Simulation summary

Crystal  Space group  Functional  Volume [Å³ per atom]  experiment
cubic perovskite SrHfO₃  -  SevenNet-0 (machine-learned potential)  14.2  -
As1 Nb1 Si1  P4/nmm, no. 129  r2SCAN+D3(BJ)-ATM  16.0  volume = 16.04 Å³/atom (diffraction)
F4 Li1 Sc1  C2/m, no. 12  SevenNet-0 (machine-learned potential)  11.5  -
Mo1 Nb1  Cmmm, no. 65  GGA-PBEsol  16.3  -